K4NaCe3O8 (R-3m) was studied in r2SCAN+U, where its number of electrons in occupied 3p states per K atom equals 5.9, its centre of gravity of the occupied K 3p states with respect to the Fermi energy equals -14.74 eV, its number of electrons in occupied 5d states per Ce atom equals 1.4, its centre of gravity of the occupied Ce 5d states with respect to the Fermi energy equals -4.13 eV, its number of electrons in occupied 4f states per Ce atom equals 0.9 and its centre of gravity of the occupied Ce 4f states with respect to the Fermi energy equals -2.02 eV.
Within r²SCAN, B2CS (I-42d) is found to have a m* of holes parallel to the (001) plane of 0.37 m₀ and a hole effective mass along c of 0.36 m₀.
Within r²SCAN, K2EuWO4(PO4) (Ibca) is found to have a VB effective density of states at 300 K of 5.8e+20 per cm³, a VB1–VB2 splitting in the spin channel of the VBM of 0.00 eV and an E_VBM − E_VBM(opposite spin) of 0.36 eV.
MgTi3S6 (P-3m1) was studied in HSE06, where its calculated band gap E_g equals 0.71 eV.
Within r²SCAN, Y3Au4Ge2Si2 (Immm) is found to have a Fermi-level density of states of 0.17 per eV per atom.
In2TaBr8 (P-1) was studied in r2SCAN+rVV10, where its modulus of the Ta atomic spin moment with SO coupling equals 0.41 μB.
Within r2SCAN+rVV10, Cu2GeTe2Se (Imm2) is found to have an EFG tensor eigenvalue V_zz for Cu of -1.17 ×10²¹ V/m², a quadrupole asymmetry parameter for copper of 0.02, an unsigned quadrupole coupling constant (QCC) of Cu of 6.25 MHz, a highest Cu NQR frequency of 3.13 MHz, an EFG tensor eigenvalue V_zz for Ge of 6.47 ×10²¹ V/m² and a quadrupole asymmetry parameter for germanium of 0.91.
In2S3 (Cc) was studied in r2SCAN+rVV10, where its cell volume per atom equals 25.9 Å³ per atom. When In2S3 (R-3c) is measured, the volume is 21.83 Å³/atom (diffraction).
Sc2Mn2Sn2C (C2/m) was studied in r²SCAN, where its number of electrons in occupied 3d states per Sc atom equals 1.9, its centre of gravity of the occupied Sc 3d states with respect to the Fermi energy equals -2.32 eV, its number of electrons in occupied 3d states per Mn atom equals 5.7, its centre of gravity of the occupied Mn 3d states with respect to the Fermi energy equals -2.98 eV, its number of electrons in occupied 5s states per Sn atom equals 1.5 and its centre of gravity of the occupied Sn 5s states with respect to the Fermi energy equals -7.63 eV.
AuZnSb2 (Cm) was studied in r²SCAN, where its Au-5d N(E_F) per eV per Au atom equals 0.097, its Zn-3d N(E_F) per eV per Zn atom equals 0.010, its Sb-5s N(E_F) per eV per Sb atom equals 0.036 and its Sb-5p N(E_F) per eV per Sb atom equals 0.50.
RbK2AgO (P4/mmm) was studied in r2SCAN+rVV10, where its unsigned quadrupole coupling constant (QCC) of K equals 12.8 MHz, its highest K NQR frequency equals 6.42 MHz, its EFG tensor eigenvalue V_zz for Ag equals -0.33 ×10²¹ V/m², its quadrupole asymmetry parameter for silver equals 0.00, its EFG tensor eigenvalue V_zz for O equals -0.72 ×10²¹ V/m² and its quadrupole asymmetry parameter for oxygen equals 0.00.
Within r²SCAN, Ba2Ca3Si7 (P-62m) is found to have a lightness in the CIE L*a*b* color space of 68, a CIELAB a* of -3, a CIE 1976 b* coordinate of -7 and a metric chroma C*_ab of 8.
Y4Ir2Cu (R-3m) was studied in r²SCAN, where its lightness in the CIE L*a*b* color space equals 73, its CIELAB a* equals 6, its CIE 1976 b* coordinate equals 6 and its metric chroma C*_ab equals 8.
ordered Hf0.5Ti0.5IrAs (Pm) was studied in r²SCAN, where its calculated smallest direct gap equals 0.43 eV and its calculated band gap with SOC equals 0.27 eV.
Within r²SCAN, La2ScRh4As3 (P-4m2) is found to have a calculated band gap E_g of 0.00 eV.
Within r²SCAN, Mg2Au4ZnGe (R-3m) (remark: elastically unstable) is found to have a mass density of 11.8 g/cm³.
Rb2MnGeS4 (Fddd) was studied in r2SCAN+rVV10 shifted to the HSE06 gap, where its refractive index extrapolated to infinite wavelength equals 1.98, its high-frequency dielectric constant equals 3.91, its n at 589 nm equals 2.04, its zero-frequency electronic birefringence Δn(0) equals 0.124, its birefringence (λ = 589 nm) equals 0.140 and its ν_d equals 20.
Sc4Pd7Ge6 (Im-3m) was studied in r²SCAN, where its average Bader volume per Sc atom equals 11.1 Å^3, its average Bader volume per Pd atom equals 18.6 Å^3 and its average Bader volume per Ge atom equals 18.0 Å^3.
Within r2SCAN+rVV10, BaAsS3 (P21/c) is found to have an energy separation between the two highest valence bands of 0.00 eV.
Tl2VIBr5 (Imm2) was studied in r2SCAN+U+rVV10, where its modulus of the V atomic spin moment with SO coupling equals 1.11 μB.
La4Y3Mg (P4/mmm) was studied in r²SCAN, where its La-5d N(E_F) per eV per La atom equals 1.02, its La-4f N(E_F) per eV per La atom equals 0.093 and its Y-4d N(E_F) per eV per Y atom equals 0.66.
Within r2SCAN+U, CoSn2O5 (Cmcm) is found to have a ΔH_f of -1.74 eV/atom.
Within r²SCAN, Ti4Mn3Cu (P4/mmm) is found to have a Fermi-level density of states of 0.84 per eV per atom.
Hg6As2IBr2 (P-1) was studied in r2SCAN+rVV10, where its cell volume per atom equals 30.9 Å³ per atom.
SrWON2 (P1) was studied in r²SCAN, where its modulus of rigidity equals 87.0 GPa, its Young modulus equals 219 GPa, its Poisson ratio equals 0.26, its mass density equals 8.13 g/cm³, its bulk modulus under hydrostatic loading equals 146 GPa and its universal anisotropy index A^U equals 0.76.
YCo3 (R-3m) was studied in r²SCAN, where its magnetisation μ_0M equals 0.80 T and its spin polarization at E_F equals -51 %. In the lab, it shows a saturation moment per atom of 0.38 μB (crystalline, average Co moment).
Within r2SCAN+rVV10, Td-NbIrTe4 is found to have a Fermi-level density of states of 0.17 per eV per atom.
Na5AgP2 (P6_3/mmc) was studied in HSE06, where its calculated smallest direct gap equals 1.24 eV and its calculated band gap with SOC equals 1.21 eV.
Within r2SCAN + spin-orbit coupling, Sr2MnGaO5 (Fmmm) is found to have a magnetocrystalline anisotropy constant of 0.88 MJ/m³ and a MAE of 0.66 meV per magnetic atom.
Within HSE06, ScPaTi2O8 (I-4) is found to have a calculated band gap E_g of 4.58 eV.
Sr2P7I (P2_13) was studied in r2SCAN+rVV10, where its C11 equals 41.1 GPa, its C12 equals 30.7 GPa and its C44 equals 21.1 GPa.
Within r2SCAN+U, CrSnMoO6 (P4_2nm) is found to have a m_e* in the ab plane of 3.3 m₀ and an effective electron mass in the c direction of 21 m₀.